Computed values

compound	symmetry	case	theory	remark	result	lab value
Ti<sub>3</sub>NbV<sub>2</sub>Bi<sub>2</sub>	I4mm, #107	-	hybrid DFT (HSE06)	-	computed band gap 0.00 eV	-
paramontroseite vanadium(IV) oxide	Pnma, #62	biaxially strained by +2.4% in the (010) plane	DFT (r2SCAN)	-	net magnetization 0.33 μ_B/atom	-
SnCd4Se5	I-4	+2% biaxial strain in the (001) plane	DFT (r2SCAN)	-	average volume per atom 30.8 A^3/atom	-
Cd<sub>2</sub>Ag<sub>3</sub>	Immm, #71	uniaxial strain ∥ [001]: -3%	PET-OMat-S (machine-learned potential)	-	energy relative to the unstrained structure 3.053 meV per atom; axial stress under uniaxial loading (tensile positive) -1.829 GPa	-
In<sub>3</sub>GaN<sub>2</sub>SbAs	Cm, #8	-	HSE12s	-	computed band gap 0.00 eV	-
TiPdIn	Cmcm, #63	-	DFT (r2SCAN)	-	formation energy per atom -0.49 eV per atom	-
C2Si3	R3m	-	SOGGA11	-	computed band gap 0.00 eV	-
SnS<sub>2</sub> (stannic sulfide)	R-3m, #166	lattice parameters set to ZrS<sub>2</sub> values	r²SCAN+rVV10	-	mean nearest-neighbour distance 2.575 angstrom; mean distance between the tin site and the 6 closest atoms 2.575 angstrom	-
Sc3Ir2Ni	Cmmm	-	hybrid DFT (HSE06)	-	computed band gap 0.00 eV	-
Zr6PtSb2	P-62m	-	hybrid DFT (HSE06)	-	average volume per atom 21.8 A^3/atom	-
YAu<sub>5</sub>As	P4/mmm, #123	-	MACE-MPA-0 (machine-learned potential)	-	formation energy per atom -0.31 eV per atom	-
BeHg<sub>4</sub>S<sub>3</sub>Te<sub>2</sub>	R3m, #160	-	PET-MAD-S 1.6 (machine-learned potential)	without LO-TO splitting	highest phonon wavenumber at q = 0 (without LO–TO splitting) 450 cm^-1	-
PdIrGeSi	Cmmm	-	DFT (PBEsol)	-	density of states N(E) averaged over approximately E<sub>F</sub> ± 0.2 eV 0.374 states/eV per atom	-
ScZnGaAl	Pmmm, #47	-	WC+SOC	-	density of states N(E) averaged over approximately E<sub>F</sub> ± 0.2 eV 0.306 states/eV per atom; mean carrier speed at the Fermi energy 7.515 10⁵ m/s	-
AgGaSe<sub>2</sub> (silver selenogallate)	P-4m2, #115	-	r²SCAN+D3(BJ)-ATM	-	formation energy per atom -0.49 eV per atom	AgGaSe2 (I-42d): formation enthalpy -239.4 kJ/mol (298 K, EMF)
MnRu<sub>2</sub>Bi	Fm-3m, #225	lattice parameters set to MnRu<sub>2</sub>Sb values	HISS	-	net magnetization 1.09 μ_B/atom	-
NiAs-type ScTe	P63/mmc	-	r²SCAN+SOC	-	density of states N(E) averaged over approximately E<sub>F</sub> ± 0.2 eV 0.716 states/eV per atom; mean carrier speed at the Fermi energy 3.585 10⁵ m/s	-
Ca3ZnO4	I4/mmm	-	vdW-DF	-	computed band gap 2.51 eV	-
VRu2Si	P4/mmm	-	DFT (PBEsol)	-	θ<sub>D</sub> from elastic constants 538.6 K	-
HfHgCu<sub>4</sub>	F-43m, #216	-	DFT (PBEsol)	-	formation energy per atom -0.18 eV per atom	-
smithsonite (zinc(II) carbonate)	-	-3% (11-20) biaxial strain, out-of-plane dimension fixed	PBEsol+U	-	computed band gap 4.14 eV	-
Sr<sub>2</sub>PbS<sub>3</sub>	P-3m1, #164	-	DFT (PBEsol)	-	average volume per atom 26.4 A^3/atom	-
InGaBP<sub>3</sub>	P3m1, #156	biaxially strained by -0.5% in the (0001) plane	hybrid DFT (HSE06)	-	computed band gap 0.94 eV	-
LaLiSTe	R-3m, #166	biaxially strained by +1.5% in the (10-10) plane	SevenNet-0 (machine-learned potential)	-	wavenumber of the lowest-lying optical phonon at the Brillouin zone centre (negative if imaginary) 48.29 cm^-1	-
Zr<sub>3</sub>ZnIn<sub>2</sub>	P4/mmm, #123	-	DFT (r2SCAN)	-	unit-cell edge length a 3.127 angstrom; length of lattice vector c 12.72 angstrom; density 7.594 g/cm^3; mean nearest-neighbour distance 3.010 angstrom; Zr–neighbour distance averaged over the 12 closest atoms 3.086 angstrom	-
wurtzite InP	P63mc	-	DFT (r2SCAN)	without LO-TO splitting	highest phonon wavenumber at q = 0 (without LO–TO splitting) 332 cm^-1	InP (zinc blende (B3), F-43m): highest zone-centre phonon 306.9 cm⁻¹ (confocal micro-Raman)
In<sub>2</sub>AlGaTe<sub>4</sub>	P1, #1	-	hybrid DFT (HSE06)	-	computed minimum direct energy gap 0.598 eV	-
Mg<sub>7</sub>In	Fm-3m, #225	-	DFT (LDA)	without LO-TO splitting	highest phonon wavenumber at q = 0 (without LO–TO splitting) 267 cm^-1	-
InS (indium(II) sulfide)	Pnnm, #58	biaxially strained by -2.4% in the (100) plane	DFT (PBEsol)	-	average volume per atom 23.2 A^3/atom	unstrained InS (Pnnm): volume 23.29 Å³/atom (diffraction)
In<sub>4</sub>BiSb<sub>3</sub>S<sub>4</sub>	P1, #1	-	GW (G0W0@PBEsol)	-	computed band gap 1.37 eV	-
Rb<sub>2</sub>KTlCl<sub>4</sub>	P2/m, #10	-	hybrid DFT (HSE06)	-	computed minimum direct energy gap 5.143 eV	-
VTaP<sub>2</sub>	P-3m1, #164	-	DFT (PBEsol)	-	basal-plane ρλ 15.48 10⁻¹⁶ Ω m²; c-axis resistivity scaling figure of merit (ρ<sub>0λ</sub>) 17.47 10⁻¹⁶ Ω m²; Poisson's ratio (Hill) 0.246; polycrystalline longitudinal elastic wave velocity v<sub>l</sub> 6.480 km/s; v<sub>t</sub> (polycrystal) 3.759 km/s; θ<sub>D</sub> from elastic constants 512.8 K	-